Calculated properties

- Zr2CoZn (P4/mmm): PET-OMat-S (machine-learned potential) (remark: not the ground state) arithmetic mean of the Voigt and Reuss shear moduli 12.64 GPa, Hill-averaged Young's modulus 36.57 GPa, elastic stiffness constant C11 159.4 GPa, elastic stiffness constant C12 90.18 GPa, elastic stiffness constant C13 90.99 GPa, elastic stiffness constant C33 156.5 GPa
- BaMn2Ge2 (I4/mmm), spins alternating (001) planes: rVV10 magnetization M 0.0 Bohr magnetons per atom
- HgZnSeTe (Cc): r²SCAN mean atomic volume 29 Å3/atom
- NbSn2 (Fddd), at 1 GPa: DFT-LDA average DOS within approximately ±0.4 eV of the Fermi level 0.532 states/eV per atom
- Pb5Sn2Se7 (Immm), Immm order with 29% unlike pairs: HSE12s calculated lowest direct bandgap 0.345 eV
- cubic Mn3Ga (Fm-3m), +3% biaxial strain in the (111) plane, other dimensions held: DFT-LDA average DOS within approximately ±0.2 eV of the Fermi level 1.141 states/eV per atom, mean carrier speed at the Fermi energy 1.543 10⁵ m/s, largest single-site spin moment (m_max) 2.224 μ_B, spin-orbit-induced magnetic anisotropy energy (positive for an easy axis) -0.007 meV/atom, magnetocrystalline anisotropy energy density (positive for an easy axis) -0.102 MJ/m³, orbital moment of the most magnetic element 0.032 μ_B [measured: unstrained Mn3Ga (D0_22, I4/mmm): ordered moment 3.29 μB (for Mn, 2b site, total magnitude, tilted 21 deg from c-axis, neutron diffraction), magnetic anisotropy constant 1 MJ/m³ (298 K)]
- W2VTaS8 (Imm2): rev-vdW-DF2 E_form -1.0 eV/atom
- MgCd2Zn3S6 (P3m1), P3m1 order with 21% unlike pairs: r²SCAN E_form -1.0 eV/atom
- Nb3PtS6Se2 (P3m1): rev-vdW-DF2 mean atomic volume 20 Å3/atom
- BeAg2GeSe4 (Ama2): DFT-LDA average DOS within approximately ±0.4 eV of the Fermi level 0.398 states/eV per atom
- MgZn2Se2Te (P3m1): r²SCAN calculated energy band gap 0.9 eV
- C6H8N2O2 (P21/c), at 3 GPa: r2SCAN+D3(BJ) wavenumber of the lowest-lying optical phonon at the Brillouin zone centre (negative if imaginary) 70.19 cm-1
- Sr3Al (P4/mmm): HSE12s (remark: doubtful) Hill-averaged Poisson ratio 0.221
- PbMgSnS3 (P3m1): r²SCAN directionally averaged hole effective mass (harmonic mean) 0.236 mₑ
- MnAl2 (P4/mmm): optPBE-vdW calculated energy band gap 0.0 eV
- CdAs2 (I4122), +2% biaxial strain in the (110) plane, other dimensions held: GGA-PBEsol median of the optical transition energies 2.675 eV, energy difference ΔE with respect to the unstrained lattice 6.365 meV/atom, average of the two in-plane principal stresses (tension taken as positive) 2.135 GPa
- FeCo2Ge (P4/mmm), +1.6% biaxial strain in the (001) plane: r²SCAN average DOS within approximately ±0.2 eV of the Fermi level 0.254 states/eV per atom, mean carrier speed at the Fermi energy 5.878 10⁵ m/s, near-E_F spin polarization 26.52 %, largest single-site spin moment (m_max) 3.055 μ_B
- Cr3Fe5 (Cmmm), -1% biaxial strain in the (001) plane: PBEsol+DMFT largest lasting magnetic moment of any d shell in the paramagnetic regime 0.529 μ_B, largest instantaneous d-electron local moment 1.997 μ_B, quasiparticle mass renormalisation 1.660
- NiAs-type PtSb (P63/mmc): r2SCAN+SOC E_form -0.4 eV/atom [measured: formation enthalpy -105 kJ/mol (298.15 K, direct synthesis calorimetry)]
- CaScMn2Ge2 (P-3m1): AM05 (remark: doubtful: it includes the strain energy of another functional's geometry) E_form -0.3 eV/atom
- NbPtSe3Te (Cm): SCAN+rVV10 E_form -0.5 eV/atom
- Rh7Ag (Fm-3m), +2.4% biaxial strain in the (001) plane: GFN1-xTB (tight binding) mean atomic volume 15 Å3/atom
- Ti2NbCu6Al3 (P4/mmm), -1.5% biaxial strain in the (001) plane, other dimensions held: HSE magnetization M 0.2 Bohr magnetons per atom
- ScGe2BiTe5 (P3m1): r2SCAN+rVV10 cell parameter a 4.231 Å, lattice constant c 17.23 Å, mass per unit volume 6.450 g cm⁻³, mean NN distance 2.942 Å, shortest Bi–neighbor distance in the first coordination shell 3.012 Å, first-shell Bi bond distance (max.) 3.323 Å
- Ba2Sr2TiGeS8 (Pm): r²SCAN E_form -1.9 eV/atom
- La4AgPdSn8 (Cm): BEEF-vdW average DOS within approximately ±0.4 eV of the Fermi level 0.430 states/eV per atom
- AcCd2BiO6 (R3), -2.4% biaxial strain in the (0001) plane: MGGAC electron effective mass m* 0.31 mₑ
- Ir5Pd (P4/mmm), on the lattice of Pt5Pd: PET-OMat-S (machine-learned potential) arithmetic mean of the Voigt and Reuss shear moduli 123.3 GPa, Hill-averaged Young's modulus 309.4 GPa, elastic stiffness constant C11 406.7 GPa, elastic stiffness constant C12 104.6 GPa, elastic stiffness constant C13 135.8 GPa, elastic stiffness constant C33 326.8 GPa
- Hf2Cu2AlSiAs2 (P-4m2): GGA-PBEsol wavenumber of the lowest-lying optical phonon at the Brillouin zone centre (negative if imaginary) 79.75 cm-1
- In2GaAs3 (C2/m), at 4 GPa: GGA-PBEsol average DOS within approximately ±0.4 eV of the Fermi level 0.292 states/eV per atom
- LaYAgAl (P4mm): SCAN (remark: doubtful: it includes the strain energy of another functional's geometry) E_form -0.4 eV/atom
- CuAlSSe (Pc), P1 order with 50% unlike pairs: mBEEF calculated energy band gap 2.1 eV